Task: estimate the HSEsol result for a gallium substitutional on boron (Ga_B) in hexagonal MgB₂ (sublattice concentration 1/48).
Answer: average DOS within approximately ±0.4 eV of the Fermi level 0.184 states/eV per atom

Task: estimate the GAM result for RhPd₄(101̄1) surface (R3̄m, rhombohedral) (7.1 Å thin film) (remark: doubtful: it includes the strain energy of another functional's geometry).
Answer: E_surf 1.39 J/m2

Q: What does HSE06 hybrid DFT give for the (11-20) surface of RbScHgBr6 (P312) (7.1 Å film)?
A: The E_vac − E_CBM is 3.98 eV.

Task: estimate the DFT-LDA result for a neutral C interstitial in Mg2Ag3In (Cmmm) (36-atom cell, from the pure elements) (remark: doubtful: it includes the strain energy of another functional's geometry).
Answer: formation enthalpy 3.35 eV

Q: What does DFT (PBEsol) give for Ba₂HgAsBi (Cmc2₁, orthorhombic)?
A: The Hill-averaged shear modulus GH is 17.81 GPa, the Hill Young's modulus EH is 45.71 GPa, the Poisson's ratio (Voigt–Reuss–Hill average) is 0.283, the polycrystalline longitudinal elastic wave velocity vl is 2.837 km s⁻¹, the shear sound speed (polycrystalline) is 1.560 km s⁻¹ and the Debye temperature from elastic wave velocities is 159.1 K.

Q: What does DFT (PBEsol) give for Au₅Ag₄Ge(110) surface (P4/mmm, tetragonal) (8.2 Å thin film)?
A: The E_vac − EF is 4.74 eV.

Task: estimate the SOGGA result for an indium substitutional on zinc (In_Zn) in TaNi₉Zn₂ (P4/mmm, tetragonal) (sublattice concentration 1/8).
Answer: average DOS within approximately ±0.4 eV of the Fermi level 0.978 states/eV per atom, spin polarization around the Fermi energy -26.15 %, cell spin magnetic moment 6.502 μB and maximum spin magnetic moment on a single atom 0.398 μB

Task: estimate the r2SCAN-L result for a neutral oxygen interstitial (Oᵢ) in CsNaHgF₆ (P312, trigonal) (vs. pure elements, 27 atoms/cell) (remark: doubtful: it includes the strain energy of another functional's geometry).
Answer: formation enthalpy 0.65 eV

Q: What does DFT (PBEsol) give for Ca substituting for Na in CsNaPH (P3m1) (1 in 9) (remark: doubtful: the result may have an error that comes from the set-up or the analysis)?
A: The maximum spin magnetic moment on a single atom is 0.096 μB.

Q: What does PBEsol+D3(BJ) give for a free-standing 2D crystal of PbCdBr₂I₂ (C2/m, monoclinic) (2L)?
A: The E_vac − E_CBM is 3.62 eV.

Q: What does r2SCAN meta-GGA give for CaNiPN(100) surface (P4/nmm, tetragonal) (10.9 Å thin film)?
A: The E_surf is 1.41 J/m2.

Task: estimate the r2SCAN meta-GGA result for a neutral silver-on-zirconium antisite defect (Ag_Zr) (site 2 of 5) in Zr₁₂AgAl₃ (P4/mmm, tetragonal) (vs. pure elements, 32 atoms/cell).
Answer: formation enthalpy 0.49 eV

Q: What does HISS+SOC give for Y₃CoTe(010) surface (P2₁/m, monoclinic) (3.9 Å thin film)?
A: The calculated band-gap energy is 0.00 eV.

Task: estimate the DFT (PBEsol) result for a slab cut parallel to the (110) plane of RhNiCuGa (about 8 Å thick, with manganese in place of the outermost copper).
Answer: nearest-neighbor distance averaged over all atoms 2.488 angstrom, separation of the outermost nuclei along the surface normal 6.515 angstrom and substituent–host NN distance in the slab 2.544 angstrom

Task: estimate the CHGNet 0.3.0 (machine-learned potential) result for the (001) surface of IrInO4 (P21/c) (5.2 Å film).
Answer: E_surf 0.80 J/m2

Q: What does HSE06 hybrid DFT give for a chromium substitutional on nickel (Cr_Ni) in beta1-Ni₃Si (sublattice concentration 1/24) (remark: doubtful: it includes the strain energy of another functional's geometry)?
A: The substitution energy is -0.34 eV.

Task: estimate the PBEsol+DMFT result for Ru3RhCo5 (Fmm2).
Answer: maximum dynamically screened moment of a d shell in the paramagnetic state 0.813 μB, largest instantaneous d-electron local moment 1.661 μB and mass enhancement m*/m 1.858

Task: estimate the HSE06 hybrid DFT result for α-BaCu₂Se₂(001) surface (10.6 Å thin film).
Answer: calculated smallest direct gap 1.454 eV
In experiments on bulk BaCu2Se2 (Pnma), the band gap is 1.63 eV (diffuse reflectance).

Task: estimate the HSE06 hybrid DFT result for a selenium substitutional on chlorine (Se_Cl) (site 1 of 2) in KNa₂YCl₆ (R3, rhombohedral) (sublattice concentration 1/18).
Answer: calculated largest energy gap near the Fermi level 3.257 eV, calculated HOMO-LUMO energy gap ΔEHL 1.805 eV, cell spin magnetic moment 1 μB and maximum spin magnetic moment on a single atom 0.716 μB

Task: estimate the r2SCAN meta-GGA result for a neutral chromium monovacancy (V_Cr) in MgFeCr₃AlO₈ (R3m, rhombohedral) (28-atom supercell) (remark: not the ground state).
Answer: average DOS within approximately ±0.4 eV of the Fermi level 0.146 states/eV per atom, spin polarization around the Fermi energy 13.06 %, cell spin magnetic moment 24 μB and maximum spin magnetic moment on a single atom 3.842 μB

Task: estimate the DFT (PBEsol) result for TiMo₂ (P3̄m1, trigonal) (remark: without LO-TO splitting).
Answer: maximum zone-center phonon frequency (no LO-TO splitting) 255 cm-1

Q: What does SevenNet-0 (machine-learned potential) give for a neutral phosphorus monovacancy (V_P) (6-fold site) in ZrFe₆P₄ (P6̄m2, hexagonal) (vs. pure elements, 33 atoms/cell)?
A: The formation enthalpy is 2.66 eV.

Task: estimate the DFT-LDA result for a lead substitutional on aluminum (Pb_Al) in AgZn₂AlO₄ (I4̄2m, tetragonal) (sublattice concentration 1/4).
Answer: calculated HOMO-LUMO energy gap ΔEHL 0.000 eV

Task: estimate the r2SCAN meta-GGA result for a neutral nitrogen monovacancy (V_N) (next to 5 Sc and 1 Y) in Y₂Sc₄InN₇ (C2/m, monoclinic) (42-atom supercell).
Answer: mean outward NN displacement Δr around the defect 0.100 angstrom and greatest distance moved by any host atom 0.118 angstrom